Simulation summary

## MoReS$_2$Se$_2$, nanosheet
PBE results
density of states N(E) averaged over approximately E$_F$ ± 0.2 eV: 0.517 states/eV per atom

## TaRuIrCo (space group Pmmm, orthorhombic), +1.6% strain along [100], no Poisson relaxation
r²SCAN results
density of states N(E) averaged over approximately E$_F$ ± 0.2 eV: 0.803 states/eV per atom
Fermi-surface average of v$_F$: 4.018 10⁵ m/s
strain energy: 4.410 meV per atom
uniaxial stress (tension positive): 6.535 GPa

## Nb$_3$W$_2$Mo (space group P3m1, trigonal), ε_[11$\bar{2}$0] = +0.8%, uniaxial
optB88-vdW results
density of states N(E) averaged over approximately E$_F$ ± 0.2 eV: 0.614 states/eV per atom
strain energy: 0.661 meV per atom
uniaxial stress (tension positive): 1.504 GPa

## LiCu$_2$P$_2$ (space group I4/mmm, tetragonal), ε_[001] = -1.2%, uniaxial
PBE results
density of states N(E) averaged over approximately E$_F$ ± 0.2 eV: 0.202 states/eV per atom
strain energy: 1.221 meV per atom

## MnFe3Ni4 (space group P2/m), +1.5% biaxial strain in the (001) plane
AM05 results
density of states N(E) averaged over approximately E$_F$ ± 0.2 eV: 0.956 states/eV per atom
spin polarization near E$_F$: 4.13 %
largest local magnetic moment (spin contribution): 2.509 μ_B

## HfVO$_4$ (space group P4/mmm, tetragonal)
r²SCAN results
density of states N(E) averaged over approximately E$_F$ ± 0.2 eV: 0.135 states/eV per atom
spin polarization near E$_F$: 99.80 %
largest local magnetic moment (spin contribution): 1.105 μ_B

## HoAuSn (space group F-43m)
WC results
density of states N(E) averaged over approximately E$_F$ ± 0.2 eV: 6.081 states/eV per atom
Fermi-surface average of v$_F$: 0.337 10⁵ m/s
spin polarization near E$_F$: -95.70 %
largest local magnetic moment (spin contribution): 3.646 μ_B

## rock-salt indium monoantimonide (space group Fm$\bar{3}$m, cubic)
PBE results
density of states N(E) averaged over approximately E$_F$ ± 0.2 eV: 0.662 states/eV per atom
Fermi-surface average of v$_F$: 9.652 10⁵ m/s

## Zr$_2$Nb$_3$C$_2$N$_3$ (space group I4mm, tetragonal), biaxial ε$_∥$ = -3%, (100) plane
r²SCAN results
density of states N(E) averaged over approximately E$_F$ ± 0.2 eV: 0.372 states/eV per atom
strain energy: 35.55 meV per atom
direction-averaged in-plane stress σ$_{ip}$ (positive for tension): -16.80 GPa

## Mn$_2$SSe (space group P3m1, trigonal), same cell size and shape as Zn$_2$SSe
PBEsol results
density of states N(E) averaged over approximately E$_F$ ± 0.2 eV: 0.822 states/eV per atom
Fermi-surface average of v$_F$: 2.160 10⁵ m/s
spin polarization near E$_F$: -43.36 %
largest local magnetic moment (spin contribution): 3.983 μ_B

## aluminium (Al)
r²SCAN results
density of states N(E) averaged over approximately E$_F$ ± 0.2 eV: 0.347 states/eV per atom
Fermi-surface average of v$_F$: 15.34 10⁵ m/s
G$_H$: 45.04 GPa
E$_{Hill}$: 116.3 GPa
Poisson's ratio from the Hill-averaged bulk and shear moduli: 0.291
longitudinal wave velocity of the polycrystalline aggregate: 7.368 km/s
measured: shear modulus = 26 GPa (bulk), Young's modulus = 70 GPa (bulk), Poisson's ratio = 0.34, longitudinal speed of sound = 6.26 km/s (polycrystal, 293 K)

## CuNi$_3$Sn$_2$Bi (space group Cm, monoclinic), ε_[001] = -2%, uniaxial
PBEsol results
density of states N(E) averaged over approximately E$_F$ ± 0.2 eV: 0.486 states/eV per atom
strain energy: 2.008 meV per atom
uniaxial stress (tension positive): -2.195 GPa

## Ru$_7$Co (space group P4/mmm, tetragonal), ε_[001] = +1.6%, uniaxial
LDA results
density of states N(E) averaged over approximately E$_F$ ± 0.2 eV: 1.123 states/eV per atom

## elemental gallium-I
PBE results
density of states N(E) averaged over approximately E$_F$ ± 0.2 eV: 0.203 states/eV per atom

## Li$_6$CSe (space group P$\bar{6}$m2, hexagonal), 12 GPa
r²SCAN results
density of states N(E) averaged over approximately E$_F$ ± 0.2 eV: 0.089 states/eV per atom

## KAsTe2 (space group P4/mbm)
PBEsol results
density of states N(E) averaged over approximately E$_F$ ± 0.2 eV: 0.720 states/eV per atom

## HgBa$_2$CuO$_4$ (space group P4/mmm, tetragonal), biaxial ε$_∥$ = -1.5%, (001) plane
BLYP results
density of states N(E) averaged over approximately E$_F$ ± 0.2 eV: 0.090 states/eV per atom
strain energy: 4.388 meV per atom
direction-averaged in-plane stress σ$_{ip}$ (positive for tension): -2.459 GPa

## RuCuAl (space group I4mm, tetragonal)
PBEsol results
density of states N(E) averaged over approximately E$_F$ ± 0.2 eV: 0.976 states/eV per atom
Fermi-surface average of v$_F$: 2.947 10⁵ m/s

## zirconium(IV) telluride (ZrTe$_2$) (space group P$\bar{3}$m1, trigonal), biaxial ε$_∥$ = -0.75%, (0001) plane
LDA results
density of states N(E) averaged over approximately E$_F$ ± 0.2 eV: 0.343 states/eV per atom
Fermi-surface average of v$_F$: 5.756 10⁵ m/s
strain energy: 1.015 meV per atom
direction-averaged in-plane stress σ$_{ip}$ (positive for tension): -0.717 GPa

## AgCuAl2 (space group P3m1)
PBE results
density of states N(E) averaged over approximately E$_F$ ± 0.2 eV: 0.272 states/eV per atom
Fermi-surface average of v$_F$: 8.629 10⁵ m/s

## Sc$_3$W$_3$Sb$_2$ (space group Amm2, orthorhombic), 2 GPa
revPBE results
density of states N(E) averaged over approximately E$_F$ ± 0.2 eV: 0.824 states/eV per atom

## ScTiN2 (space group Pmmn)
PBE results
density of states N(E) averaged over approximately E$_F$ ± 0.2 eV: 0.317 states/eV per atom

## LiBiSe$_3$ (space group R$\bar{3}$c, rhombohedral)
r²SCAN results
density of states N(E) averaged over approximately E$_F$ ± 0.2 eV: 0.596 states/eV per atom

## Cr$_2$WMoN$_4$ (space group P3m1, trigonal), biaxial ε$_∥$ = -3%, (0001) plane
r²SCAN results
density of states N(E) averaged over approximately E$_F$ ± 0.2 eV: 0.480 states/eV per atom